First-principles data

| Compound | Space group | System | Theory | Computed E_g [eV] | experiment |
|---|---|---|---|---|---|
| Li6YLuAs4 | C2/m | +2% biaxial strain in the (100) plane | DD-RSH-CAM+SOC | 0.6 | - |
| half-Heusler HfIrAs | F-43m | - | HSE06 | 0.3 | - |
| scandium thallium indium telluride (Sc3Tl2InTe6) | C2/m | - | HISS | 0.6 | - |
| zirconium aluminum carbide (Zr3AlC) | Pm-3m | on the lattice of Ti3AlC | PBEsol | 0.0 | - |
| yttrium lithium oxide (YLiO2) | R-3m | - | HSE06 | 4.9 | - |
| NaAgPo | P4/nmm | - | HSE06 | 0.3 | - |
| ordered In0.5Ga0.5S0.5Te0.5 | Pm | -1% biaxial strain in the (001) plane | DSH | 1.3 | - |
| gallium nitride (Ga2N) | I4_1/amd | - | HSE06 | 0.0 | - |
| V3Mn intermetallic | Cmmm | - | PBEsol+DMFT | 0.0 | - |
| InPS3Se | P1 | +3% uniaxial strain along [001], other dimensions held | HSE06 | 3.2 | - |
| strontium arsenide (Sr3As2) | P-3m1 | on the lattice of Ca3As2 | M08-HX | 2.9 | - |
| ordered Cs1.5K0.5LiP | Pm | +3.38% shear strain between [001] and [010] | HSE06 | 1.6 | - |
| Ca3Cd2Se4Te | Cm | - | evGW@r2SCAN | 2.5 | - |
| yttrium indium gallium nitride (Y2In2GaN5) | R-3m | -2.25% biaxial strain in the (10-10) plane, other dimensions held | vdW-DF3-opt2 | 1.5 | - |
| N | Cmcm | -1.5% uniaxial strain along [010] | B1WC | 9.1 | N2 (Pa-3): optical gap 8.5 eV (film, 6 K, VUV absorption) |
| sodium gallium iodide (NaGaI4) | I-4 | - | HSE06 | 3.9 | - |
| Na3Li3TePo2 | Imm2 | +1.5% uniaxial strain along [001] | HSE06 | 2.5 | - |
| TiCr5 | C2/m | on the lattice of TiV5 | HSE06 | 0.0 | - |
| SrLaAuIn | F-43m | - | HSE12s | 0.0 | - |
| KLaTi2O6 | C2/m | - | TM | 3.5 | - |
| platinum zinc aluminum silicide (Pt2Zn4AlSi) | P-6m2 | - | r2SCAN+SOC | 0.0 | - |
| Na2LiTlI4 | Cmmm | +1% biaxial strain in the (010) plane, other dimensions held | HSE06 | 3.6 | - |
| Ag2CuAsO4 | I-4 | - | HSE06 | 0.2 | - |
| magnesium yttrium oxide (MgY3O) | Pm-3m | - | N12 | 0.0 | - |